{"compound": "hexagonal MnFe₂Co", "space_group": "No. 187", "method": "PBE", "remark": "doubtful", "volume [Å³ per atom]": 11}
{"compound": "RbCuTiN2", "space_group": "P-4m2", "system": "-3% uniaxial strain along [100]", "method": "PET-MAD-S 1.6 (machine-learned potential)", "volume [Å³ per atom]": 17}
{"compound": "rhombohedral Zn₂GaIn₃O₈", "space_group": "No. 166", "method": "r2SCAN", "volume [Å³ per atom]": 12}
{"compound": "tetragonal SiZrO₄", "space_group": "No. 115", "method": "PBE", "volume [Å³ per atom]": 11, "expt.": "SiZrO4 (I41/amd): volume = 10.91 Å³/atom (diffraction)"}
{"compound": "monoclinic ZrHfSiO₆", "space_group": "No. 3", "system": "1 GPa", "method": "PET-MAD-S 1.6 (machine-learned potential)", "volume [Å³ per atom]": 20}
{"compound": "monoclinic ZrTaWSi₆", "space_group": "No. 3", "system": "-0.75% [010] uniaxial strain", "method": "PBEsol", "volume [Å³ per atom]": 14}
{"compound": "α-quartz GeO2", "space_group": "P3121", "method": "SevenNet-l3i5 (machine-learned potential)", "volume [Å³ per atom]": 14, "expt.": "volume = 13.53 Å³/atom (diffraction)"}
{"compound": "rhombohedral LaTaP₂Cl₂", "space_group": "No. 166", "method": "RPBE", "volume [Å³ per atom]": 24}